Simulation summary

[DFT-r2SCAN] Ba2IrPt3Ge4 (P-4m2), neutral Pt vacancy (4-fold site), 30-atom cell: average DOS within approximately ±0.4 eV of the Fermi level = 0.478 states/eV per atom
[DFT-r2SCAN] V11Fe (C2/m), neutral Va_{V} center (site 4 of 5), calculated in a cell of 24 atoms: average DOS within approximately ±0.4 eV of the Fermi level = 1.340 states/eV per atom
[DFT-r2SCAN] Hf2MoRu (P4/mmm), Au substituting for Ru, 1 in 8: average DOS within approximately ±0.4 eV of the Fermi level = 0.819 states/eV per atom
[DFT-HSE06] TiPt8 (I4/mmm): average DOS within approximately ±0.4 eV of the Fermi level = 0.665 states/eV per atom
[SCAN] Hf3TiNi2Si4 (Amm2): average DOS within approximately ±0.4 eV of the Fermi level = 0.412 states/eV per atom
[DFT-r2SCAN] Fe3Al (Fm-3m), Au_{Al} center, 1 out of 8: average DOS within approximately ±0.4 eV of the Fermi level = 0.775 states/eV per atom, near-EF spin polarization = -57.68 %, total spin moment per cell = 61.39 μB, maximum local spin moment = 2.759 μB
[DFT-r2SCAN] BaInAuGe2 (I4mm): average DOS within approximately ±0.4 eV of the Fermi level = 0.347 states/eV per atom
[AM05] RuO2 (Pa-3): average DOS within approximately ±0.4 eV of the Fermi level = 0.559 states/eV per atom
[HSEsol] Hf2AlSi2 (Immm), neutral Va_{Al} center, calculated in a cell of 30 atoms: average DOS within approximately ±0.4 eV of the Fermi level = 0.290 states/eV per atom
[r²SCAN+D3(BJ)-ATM] rock-salt TiN (Fm-3m), Ba substituting for Ti, 1 in 27: average DOS within approximately ±0.4 eV of the Fermi level = 0.397 states/eV per atom
[rVV10] Mo3VS5Se3 (P3m1): average DOS within approximately ±0.4 eV of the Fermi level = 0.150 states/eV per atom, near-EF spin polarization = -30.61 %, maximum local spin moment = 0.751 μB
[DFT-HSE06] ErPdSb (F-43m), Au_{Pd} center, 1 out of 8: average DOS within approximately ±0.4 eV of the Fermi level = 0.520 states/eV per atom, near-EF spin polarization = -80.61 %, total spin moment per cell = 22.14 μB, maximum local spin moment = 3.025 μB
[DFT-r2SCAN] AgCu2Al4 (I4mm), Mn_{Cu} center (next to 8 Al and 4 Cu), 1 out of 10: average DOS within approximately ±0.4 eV of the Fermi level = 0.361 states/eV per atom, near-EF spin polarization = -4.90 %, total spin moment per cell = 3.47 μB, maximum local spin moment = 3.300 μB
[r²SCAN+SOC] Sc6PtSe5 (C2/m), neutral Se vacancy (site 3 of 3), 36-atom cell: average DOS within approximately ±0.4 eV of the Fermi level = 0.491 states/eV per atom
[rev-vdW-DF2] Pd7Cu2 (P-31m), Zn_{Cu} center, 25% Zn doping: average DOS within approximately ±0.4 eV of the Fermi level = 1.223 states/eV per atom
[DFT (LDA)] Ti4GaGe7 (C2), Si_{Ge} center (site 1 of 5), 1 out of 28: average DOS within approximately ±0.4 eV of the Fermi level = 0.299 states/eV per atom
[DFT-PBEsol] Mn3N2 (P4/mmm): average DOS within approximately ±0.4 eV of the Fermi level = 0.641 states/eV per atom, maximum local spin moment = 2.442 μB [experiment: Mn3N2 (I4/mmm): ordered moment 3.4 μB (for Mn, 11 K, neutron powder diffraction)]
[DFT-HSE06] Mg4Au6InHg (P2/m): average DOS within approximately ±0.4 eV of the Fermi level = 0.215 states/eV per atom
[DFT-HSE06] Hf7ZrN8 (P-1): average DOS within approximately ±0.4 eV of the Fermi level = 0.274 states/eV per atom
[HSE06+D3(BJ)] Li2IrI2Br4 (C2/m) (remark: doubtful: the cells may be in different spin or electronic states, so their differences needn't come from the stated change): average DOS within approximately ±0.4 eV of the Fermi level = 0.250 states/eV per atom, alloy formation enthalpy from the P-31m parent compounds Li2IrBr6 and Li2IrI6 = -2.665 meV atom⁻¹
[HSE06+D3(BJ)] TaW3Se8 (Imm2), Br_{Se} center (site 4 of 4), 1 out of 16: average DOS within approximately ±0.4 eV of the Fermi level = 0.149 states/eV per atom
[DFT-r2SCAN] CaLa2CBi (P4/mmm): average DOS within approximately ±0.4 eV of the Fermi level = 0.489 states/eV per atom
[DFT-HSE06] Sc2PdCu (P4/mmm), neutral Sc_{Cu} center, calculated in a cell of 32 atoms: average DOS within approximately ±0.4 eV of the Fermi level = 0.528 states/eV per atom
[BLYP] Ti3IrO (I4/mcm), Sb_{Ir} center, 1 out of 8: average DOS within approximately ±0.4 eV of the Fermi level = 0.860 states/eV per atom
[WC] YRh2Zn3 (P6/mmm), Ru_{Rh} center, 1 out of 12: average DOS within approximately ±0.4 eV of the Fermi level = 0.674 states/eV per atom
[DFT-PBEsol] ordered Sn0.4Ge0.3Si0.3 (Imm2): average DOS within approximately ±0.4 eV of the Fermi level = 0.104 states/eV per atom
[AM05] AlB2-type NbB2, neutral H_{i} center, calculated in a cell of 24 atoms: average DOS within approximately ±0.4 eV of the Fermi level = 0.329 states/eV per atom
[rev-vdW-DF2] Ca3AuIn3Ge2 (P31m), neutral In vacancy, 27-atom cell: average DOS within approximately ±0.4 eV of the Fermi level = 0.307 states/eV per atom
[r²SCAN+rVV10] Co3Ni2Cu3 (R3m), Fe_{Co} center (next to 9 Co and 3 Ni), 16.7% Fe doping: average DOS within approximately ±0.4 eV of the Fermi level = 0.749 states/eV per atom, near-EF spin polarization = -59.24 %, total spin moment per cell = 14.14 μB, maximum local spin moment = 2.894 μB
[DFT-PBEsol] HfTiGe (P4/nmm), neutral Va_{Hf} center, calculated in a cell of 24 atoms: average DOS within approximately ±0.4 eV of the Fermi level = 0.884 states/eV per atom
[DFT-HSE06] V3B2 (P4/mbm), Au_{V} center (12-fold site), 1 out of 18: average DOS within approximately ±0.4 eV of the Fermi level = 0.293 states/eV per atom
[MGGAC] Sc3Si (Pnma): average DOS within approximately ±0.4 eV of the Fermi level = 0.969 states/eV per atom